We ran r²SCAN on K₄IBrCl₂F₄ (Amm2, No. 38) (under biaxial strain of -1.5% in the (001) plane) and found that its average volume per atom is 23.8 Å^3/atom.

We ran GGA-PBEsol on Al₅N₄As (Imm2, No. 44) and found that its average volume per atom is 12.1 Å^3/atom.

We ran r2SCAN+rVV10 on InGeS₃ (P3̄1m, No. 162) and found that its average volume per atom is 22.5 Å^3/atom.

When potassium sodium lanthanum iodide (KNa₂LaI₆) (R3, No. 146) (under biaxial strain of +0.5% in the (0001) plane) is calculated with PET-MAD-S 1.6 (machine-learned potential), the average volume per atom is 43.2 Å^3/atom.

We ran OFR2 on Ta2Al3In (Fmmm) and found that its average volume per atom is 21.8 Å^3/atom.

When AlBF₄ (I4̄2m, No. 121) is calculated with r²SCAN (remark: doubtful: two programs disagree under PBEsol), the average volume per atom is 15.9 Å^3/atom.

When Co₃Ag₂Cu₃ intermetallic (P3m1, No. 156) is calculated with EAM (force field), the average volume per atom is 13.2 Å^3/atom.

When Mg3Mn3Se4Te2 (P3m1) (+1% biaxial strain in the (0001) plane) is calculated with CHGNet 0.3.0+D3(BJ) (machine-learned potential) (remark: not the ground state), the average volume per atom is 27.1 Å^3/atom.

When Mg₂LaScMn₄Al₂ (C222, No. 21) is calculated with AM05, the average volume per atom is 17.6 Å^3/atom.

Experimentally, Sn6SiO8 (P63mc) has a volume of 18.77 Å³/atom (diffraction). We ran WC on Sn₆SiO₈ (F4̄3m, No. 216) and found that its average volume per atom is 18.1 Å^3/atom.

We ran r²SCAN on Sr₂TaNO₃ (Cmcm, No. 63) and found that its average volume per atom is 14.8 Å^3/atom.

When As2S2Te (R3m) is calculated with r2SCAN+rVV10, the average volume per atom is 22.7 Å^3/atom.

When NbN2F4 (P-1) is calculated with r2SCAN+D3(BJ), the average volume per atom is 16.6 Å^3/atom.

When cesium rubidium palladium telluride (Cs₃RbPd₂Te₄) (C2, No. 5) is calculated with GGA-PBEsol, the average volume per atom is 36.4 Å^3/atom.

We ran PET-MAD-S 1.6 (machine-learned potential) on La₂AgAu intermetallic (R3m, No. 160) and found that its average volume per atom is 30.3 Å^3/atom.

In experiments on CdO (Fm-3m) at ambient pressure, the volume is 12.94 Å³/atom (diffraction). When zinc-blende cadmium monoxide (at 6 GPa) is calculated with GGA-PBEsol, the average volume per atom is 15.5 Å^3/atom.